Computed values

## ordered Al0.25Sc0.5In0.25N (space group #139)
DFT (PBEsol) results
lattice constant a: 4.429 Å
lattice constant c: 8.865 Å

## Sr2ZrSnO6 (space group #127)
DFT (PBE) results
lattice constant a: 5.790 Å
lattice constant c: 8.315 Å
density: 5.732 g/cm³
mean distance to the nearest neighbour: 2.190 Å
shortest distance between two atoms: 2.066 Å

## 1T-TaS2 (space group P-3m1), Bi substituting for Ta, 25% Bi
r²SCAN+D3(BJ) results
lattice constant a: 3.581 Å
lattice constant c: 5.792 Å
mean distance from the doped site to its 6 nearest neighbours: 2.683 Å
change in volume per atom: 10.82 %

## CdZn2In2O6 (space group R3m)
DFT (PBE) results
lattice constant a: 3.493 Å
lattice constant c: 43.67 Å

## wurtzite InN, carbon on the nitrogen site, 25% C
DFT (PBE) results
lattice constant a: 3.577 Å
lattice constant c: 5.920 Å
mean distance from the doped site to its 4 nearest neighbours: 2.233 Å
change in volume per atom: 1.891 %

## Sn2SiGe3 (space group #156), aluminum on the tin site (next to 4 Sn), 1 in 12
DFT (PBE) results
lattice constant a: 4.189 Å
lattice constant c: 21.15 Å
mean distance from the doped site to its 4 nearest neighbours: 2.632 Å
change in volume per atom: -1.466 %

## Nb6SnPb (space group #200)
DFT (PBEsol) results
lattice constant a: 5.279 Å

## triclinic Mn4Al11, chromium on the manganese site (site 1 of 2), 1 in 8
DFT (PBE) results
lattice constant a: 5.021 Å
lattice constant b: 5.067 Å
lattice constant c: 8.802 Å
mean distance from the doped site to its 10 nearest neighbours: 2.632 Å
change in volume per atom: 0.709 %

## SnMoS4 (space group P-6m2), In substituting for Sn, 1 in 4
PBE+D3(BJ) results
lattice constant a: 3.355 Å
lattice constant c: 11.95 Å
mean distance from the doped site to its 6 nearest neighbours: 2.571 Å
change in volume per atom: 0.001 %

## Ga4Sb3Bi (space group #115)
DFT (PBE) results
lattice constant a: 4.487 Å
lattice constant c: 12.28 Å

## Li4RhH4 (space group #87)
DFT (PBEsol) results
lattice constant a: 6.248 Å
lattice constant c: 4.070 Å
density: 2.815 g/cm³
mean distance to the nearest neighbour: 1.811 Å
shortest distance between two atoms: 1.703 Å
experiment: a = 6.36 Å (single crystal, single-crystal X-ray precession photographs), density = 2.707 g/cm³ (tetragonal, single crystal, single-crystal X-ray diffraction)

## MoSSe (space group P-6m2)
r²SCAN+D3(BJ) results
lattice constant a: 3.233 Å
lattice constant c: 12.66 Å

## γ-CuTi-type TiAg
DFT (PBEsol) results
lattice constant a: 2.873 Å
lattice constant c: 8.031 Å
density: 7.802 g/cm³
mean distance to the nearest neighbour: 2.819 Å
shortest distance between two atoms: 2.765 Å
experiment: a = 2.903 Å

## YNbO4 (space group P2/c)
DFT (PBE) results
lattice constant a: 5.133 Å
lattice constant b: 5.487 Å
lattice constant c: 5.339 Å
density: 5.458 g/cm³
mean distance to the nearest neighbour: 1.978 Å
β of the conventional cell: 95.89 °
experiment: YNbO4 (C2/c): density = 5.52 g/cm³

## RhCoAl2 (space group #123)
DFT (PBE) results
lattice constant a: 2.940 Å
lattice constant c: 5.829 Å
density: 7.113 g/cm³
mean distance to the nearest neighbour: 2.517 Å
shortest distance between two atoms: 2.495 Å

## Ta2VN3 (space group P-6), Hf substituting for Ta (6-fold site), 16.7% Hf
r2SCAN meta-GGA results
lattice constant a: 5.128 Å
lattice constant c: 2.852 Å
mean distance from the doped site to its 6 nearest neighbours: 2.179 Å
change in volume per atom: 1.004 %

## fcc Au, silver on a lattice site, 1 in 27
DFT (PBEsol) results
lattice constant a: 4.102 Å
mean distance from the doped site to its 12 nearest neighbours: 2.891 Å
change in volume per atom: -0.154 %

## Cd2SeTe (space group R3m)
DFT (PBEsol) results
lattice constant a: 4.453 Å
lattice constant c: 21.82 Å

## AlB2N3 (space group #44), oxygen on the nitrogen site (4-fold site), 1 in 15
DFT (PBE) results
lattice constant a: 2.710 Å
lattice constant b: 8.253 Å
lattice constant c: 3.950 Å
mean distance from the doped site to its 2 nearest neighbours: 1.743 Å
change in volume per atom: 0.011 %

## CrBr2 (space group C2/m)
PBE+D3(BJ) results
remark: not the ground state
lattice constant a: 7.058 Å
lattice constant b: 3.621 Å
lattice constant c: 6.157 Å
density: 4.486 g/cm³
mean distance to the nearest neighbour: 2.527 Å
β of the conventional cell: 94.83 °
experiment: a = 7.129, b = 3.642, c = 6.258 Å (monoclinic ribbon-chain layered, distorted CdI2-type, single crystal, 300 K, single-crystal XRD, on the paper's own axes), density = 4.36 g/cm³ (monoclinic)

## TaNb2N3 (space group #8)
DFT (PBE) results
lattice constant a: 10.72 Å
lattice constant b: 2.914 Å
lattice constant c: 8.735 Å

## MnFePtNi5 (space group #71), cobalt on the platinum site, 1 in 4
DFT (PBEsol) results
lattice constant a: 5.025 Å
lattice constant b: 5.028 Å
lattice constant c: 7.122 Å
mean distance from the doped site to its 12 nearest neighbours: 2.467 Å
change in volume per atom: -1.685 %

## Pd2Ga (space group #62)
DFT (PBEsol) results
lattice constant a: 5.468 Å
lattice constant b: 4.048 Å
lattice constant c: 7.777 Å
density: 10.90 g/cm³
mean distance to the nearest neighbour: 2.544 Å
shortest distance between two atoms: 2.538 Å
experiment: a = 5.483, b = 4.056, c = 7.786 Å (295 K, diffraction, on the paper's own axes)

## Mg3Cd3SeTe5 (space group #156), antimony on the magnesium site (site 2 of 3), 1 in 9
r2SCAN meta-GGA results
lattice constant a: 4.571 Å
lattice constant c: 22.51 Å
mean distance from the doped site to its 4 nearest neighbours: 3.057 Å
change in volume per atom: 1.795 %